compound & symmetry & system & functional & remark & result & experiment \\
\hline
Fe$_{12}$Ga$_{3}$Ge & Imm2, no. 44 & - & DFT-r2SCAN & doubtful: it includes the strain energy of another functional's geometry & mixing energy relative to Fe$_{3}$Ge and Fe$_{3}$Ga in the P63/mmc structure -2.481 meV/atom & - \\
NbAu2 & Cmmm & - & DFT-PBEsol & - & density of states within about 0.4 eV of the Fermi energy 0.360 states/eV per atom; Voigt–Reuss–Hill shear modulus 77.29 GPa; modulus of elasticity (Hill average) 206.3 GPa; ν$_{H}$ 0.335; polycrystalline P-wave velocity 4.406 km s⁻¹; transverse sound velocity v$_{t}$ of the polycrystalline aggregate 2.197 km s⁻¹ & - \\
Lu3NiAl3Ge2 & P-62m & - & DFT-PBEsol & - & volume per atom 18 Å³ per atom & - \\
Y$_{2}$Rh$_{2}$Au & P4/mbm, no. 127 & - & DFT-r2SCAN & - & E$_{form}$ -0.8 eV atom⁻¹ & - \\
Ca$_{2}$ZrSnN$_{4}$ & P2/m, no. 10 & neutral Ca vacancy (VCa) (site 1 of 2), 32-atom supercell, referenced to the pure elements & SevenNet-l3i5 (machine-learned potential) & - & defect formation enthalpy ΔH$_{f}$ 4.1 eV & - \\
pyrite-type GeN2 & Pa-3 & (001) surface, 4.7 Å film & DFT-PBEsol & - & conduction band minimum below the vacuum level 4.1 eV & - \\
Ca$_{2}$RhNi$_{3}$Sb$_{4}$ & C222, no. 21 & Pd at the Ni position (PdNi) (4-fold site), 1-in-9 replacement & DFT-HSE06 & - & density of states within about 0.4 eV of the Fermi energy 0.416 states/eV per atom & - \\
YO2 & C2/m & (010) surface, 7.4 Å film & DFT-r2SCAN & - & E$_{surf}$ 1.5 J/m^2 & - \\
W$_{2}$V$_{2}$S$_{5}$Te$_{3}$ & P3m1, no. 156 & Mo at the W position (Mo$_\text{W}$) (next to 6 Te), 1-in-6 replacement & HSE06+D3(BJ) & - & density of states within about 0.4 eV of the Fermi energy 0.111 states/eV per atom; spin polarisation in the vicinity of the Fermi level 13.45 %; total spin magnetic moment of the cell 6.079 μ_B; maximum local spin moment 1.176 μ_B & - \\
Pb$_{4}$MgSe$_{4}$S & I4, no. 79 & - & DFT-r2SCAN & - & volumetric mass density 7.247 g/cc; mean nearest-neighbour distance 2.780 Å; cell length a 9.457 Å; length of lattice vector c 6.154 Å; average bond length from S to its 6 closest atoms 2.976 Å; average bond length from Se to its 6 closest atoms 3.043 Å & - \\
MnGa$_{2}$S$_{3}$Te & P1, no. 1 & neutral Ga on the Te site (GaTe), supercell size: 35 atoms & SOGGA & - & computed widest band gap in the vicinity of the Fermi level 0.682 eV; computed E$_{LUMO}$ − E$_{HOMO}$ 0.682 eV & - \\
Fe$_{3}$PtPdNi$_{3}$ & P4mm, no. 99 & neutral Ni on the Pt site (NiPt), supercell size: 32 atoms & DFT-r2SCAN & - & density of states within about 0.4 eV of the Fermi energy 0.747 states/eV per atom; spin polarisation in the vicinity of the Fermi level -63.35 %; total spin magnetic moment of the cell 48.47 μ_B; maximum local spin moment 3.277 μ_B & - \\
Y$_{2}$SbTe & P4/mmm, no. 123 & Ge at the Sb position (GeSb), 1-in-8 replacement & DFT-HSE06 & - & density of states within about 0.4 eV of the Fermi energy 0.288 states/eV per atom & - \\
gamma-TaNO & - & Bi at the Ta position (BiTa) (next to 4 N and 2 O), 1-in-16 replacement & DFT-HSE06 & - & computed widest band gap in the vicinity of the Fermi level 2.482 eV; computed E$_{LUMO}$ − E$_{HOMO}$ 2.482 eV & undoped TaNO (C2/m): optical gap = 2.15 eV (roughly, at an unstated temperature) \\
(001)-oriented CsAuSe$_{3}$ surface & C2/c, no. 15 & 10.6 Å thick layer & DFT-HSE06 & - & computed band gap 2.4 eV & - \\
Ca4N2ClI & R-3m & (11-20) surface, 7.4 Å film & DFT-HSE06 & - & conduction band minimum below the vacuum level 1.7 eV & - \\
MgHgS2 & Cm & (010) surface, 7.6 Å film & DFT-PBEsol & - & mean nearest-neighbour distance 2.404 Å; slab thickness between the outermost nuclei 6.857 Å; minimum nearest-neighbour distance 2.366 Å & - \\
LiGaMn$_{2}$O$_{6}$ & R3, no. 146 & - & DFT-PBEsol & - & C13 121.5 GPa; C33 302.2 GPa; C44 119.9 GPa; maximum local spin moment 2.534 μ_B; ν$_{H}$ 0.257 & - \\
LaAu$_{10}$Ag$_{2}$ & P$\bar{1}$, no. 2 & neutral H interstitial (H$_\text{i}$), 26-atom supercell, referenced to the pure elements & WC & doubtful: it includes the strain energy of another functional's geometry & defect formation enthalpy ΔH$_{f}$ 0.3 eV & - \\
kesterite CZGS & - & Rh at the Ge position (RhGe), 1-in-4 replacement & MACE-MPA-0 (machine-learned potential) & - & substitution energy E$_{sub}$ 1.2 eV & - \\
Co$_{3}$Pd$_{2}$Ni$_{3}$ & R3m, no. 160 & - & DFT-r2SCAN & - & volume per atom 12 Å³ per atom & - \\
(010)-oriented Na$_{3}$Sr$_{2}$CaSb$_{2}$Bi surface & Amm2, no. 38 & 7.0 Å thick layer & AM05 & doubtful: it includes the strain energy of another functional's geometry & E$_{surf}$ 0.7 J/m^2 & - \\
NbMo$_{7}$ & R$\bar{3}$m, no. 166 & neutral B interstitial (B$_\text{i}$), supercell size: 32 atoms & DFT-r2SCAN & - & maximum change in position of a host atom 0.394 Å & - \\
CaRuZn & C2/m & - & SG4 & - & density of states within about 0.4 eV of the Fermi energy 0.622 states/eV per atom & - \\